Q: What does HSE06 give for CaAg2GeS4 (I222)?
A: The largest Ca–ligand distance in the first coordination shell is 2.880 Å.

Task: estimate the r²SCAN result for Sn₂CdPbSe₄ (No. 10).
Answer: volume 26.8 Å3/atom

Task: estimate the r²SCAN result for NbTlO₃ (No. 160).
Answer: frequency of the highest optical mode at Γ in the computed cell 856.7 cm⁻¹

Q: What does PBEsol give for Zr4NiCu (I422) (remark: without LO-TO splitting)?
A: The highest-frequency Γ mode without LO–TO splitting is 238 cm⁻¹.

Q: What does HSE06 give for Ba3FeBi2O9 (P-3m1) (+4.5% shear strain between [11-20] and [1-100])?
A: The net spin moment is 0.31 μB/atom.

Task: estimate the BEEF-vdW result for HfZrGe₂Sb₂ (No. 99).
Answer: calculated energy band gap 0.00 eV

Q: What does HISS give for Ag3VTe4 (P-43m) (+1% biaxial strain in the (110) plane) (remark: without LO-TO splitting)?
A: The highest-frequency Γ mode without LO–TO splitting is 279 cm⁻¹.

Task: estimate the HSE06 result for La2Ga3C (Imm2).
Answer: heat of formation -0.33 eV per atom

Experiment gives unstrained ZrGeO4 (I41/a) a volume of 10.41 Å³/atom (diffraction).
Task: estimate the rigid-ion Morse (force field) result for ZrGeO₄ (No. 65) ((001)-plane biaxial strain: +3%).
Answer: volume 11.5 Å3/atom

Q: What does PBEsol give for GaPt₂Al₄Ge (No. 187)?
A: The density of states within about 0.2 eV of the Fermi energy is 0.262 states/eV per atom.

Task: estimate the HSE12 result for WMoRu2 (Cmmm) (on the lattice of WMoPt2).
Answer: calculated energy band gap 0.00 eV

Q: What does rVV10 give for GeSb₂Te₄ (No. 160) (+2% strain applied along the [112̄0] axis)?
A: The strain averaged over the two transverse directions is -0.564 %.